Calculated properties

crystal & space group & theory & remark & result & experimental value \\
\hline
Ce5Fe2B6 & R-3m & DFT (PBE) & - & volume per atom 14 A^3/atom & - \\
Cs$_{3}$Mo$_{2}$Br$_{9}$ & R3m & r2SCAN+U+rVV10 & - & computed E$_{g}$^dir 3.04 eV & - \\
KF & Fm$\bar{3}$m & HSE06 hybrid DFT & - & computed E$_{g}$^dir 8.10 eV; density 2.49 g/cc & band gap = 11.0 eV, density = 2.5 g/cm³ (specific gravity) \\
YB3O6 & C2 & HSE06 hybrid DFT & - & computed band gap 6.7 eV & - \\
Rb2ZrSe3 & Cmc21 & DFT (PBE) & - & enthalpy of formation -1.4 eV per atom & - \\
TlAsO$_{3}$ & P$\bar{3}$1c & r2SCAN+rVV10 & - & K$_{0}$ 43 GPa & - \\
NaMnCl3 & R3c & r2SCAN+U+rVV10 & - & volume per atom 23 A^3/atom & NaMnCl3 (R-3): volume = 23.36 Å³/atom (diffraction) \\
BaLu$_{2}$Te$_{4}$ & Cmcm & r2SCAN+rVV10 & - & enthalpy of formation -1.7 eV per atom & - \\
Rb$_{2}$NaAcCl$_{6}$ & Fm$\bar{3}$m & HSE06 hybrid DFT & - & computed band gap 6.0 eV & - \\
MgAlSiN3 & Cc & HSE06 hybrid DFT & - & enthalpy of formation -1.3 eV per atom & - \\
FeIn2O4(OH) & P3m1 & r2SCAN meta-GGA & - & volume per atom 11 A^3/atom & - \\
LiCoNbO$_{4}$ & P4$_{1}$22 & r2SCAN+U & - & computed band gap 3.0 eV & - \\
MnSO4 & Pmn21 & r2SCAN+U & - & largest atom-resolved magnetic moment 4.27 μ_B; volume magnetization μ$_{0M}$ 0.00 T; energetic preference for ferromagnetism over the lowest-lying alternative ordering -9 meV per magnetic atom & MnSO4 (Cmcm): ordered moment = 4.8 μB (for Mn, 4.2 K, neutron powder diffraction) \\
NiMnF$_{4}$ & P2/c & r2SCAN+U & - & enthalpy of formation -2.6 eV per atom & - \\
WO$_{2}$F$_{2}$ & R3m & r2SCAN+rVV10 & - & enthalpy of formation -2.6 eV per atom & - \\
LiMnTe$_{2}$ & P$\bar{3}$m1 & r2SCAN meta-GGA & - & density 5.48 g/cc; decomposition energy ΔE$_{d}$ (compound minus competing phases) 36 meV/atom; cohesion energy 3.05 eV per atom; density of states at the Fermi energy 0.40 per eV per atom & - \\
cubic antiperovskite Mn$_{3}$InN & - & r2SCAN meta-GGA & - & largest atom-resolved magnetic moment 3.29 μ_B; volume magnetization μ$_{0M}$ 0.59 T; magnitude of the spin polarisation of the Fermi-level density of states 12 %; energetic preference for ferromagnetism over the lowest-lying alternative ordering -99 meV per magnetic atom & saturation moment per atom = 0.618 μB (perovskite, ferromagnetic, per Mn atom) \\
LuAcWO$_{6}$ & P$\bar{6}$c2 & r2SCAN meta-GGA & - & total magnetic moment per atom 0.0 μB per atom & - \\
CsNiO$_{2}$ & Fd$\bar{3}$m & r2SCAN+U & - & total magnetic moment per atom 0.0 μB per atom & - \\
PrPt$_{5}$ & P6/mmm & DFT (PBE) & - & volume per atom 19 A^3/atom & volume = 18.10 Å³/atom (diffraction) \\
Lu$_{2}$Mo$_{2}$Ni$_{15}$ & R$\bar{3}$m & r2SCAN meta-GGA & - & largest atom-resolved magnetic moment 0.46 μ_B; volume magnetization μ$_{0M}$ 0.26 T; magnitude of the spin polarisation of the Fermi-level density of states 56 %; energetic preference for ferromagnetism over the lowest-lying alternative ordering 16 meV per magnetic atom & - \\
FeHfTaO6 & P-42_1m & DFT (PBE) & - & total magnetic moment per atom 0.0 μB per atom & - \\
CuBS$_{2}$ & I$\bar{4}$2d & AFQMC on cohesion (with the RPA's size correction) & - & AFQMC cohesive energy 4.43 eV per atom; ratio of the correlation contribution to the total cohesive energy 44 % & - \\
Ho$_{4}$GeO$_{4}$ & Cmmm & DFT (PBE) & 4f moments left out & total magnetic moment per atom 0.0 μB per atom & - \\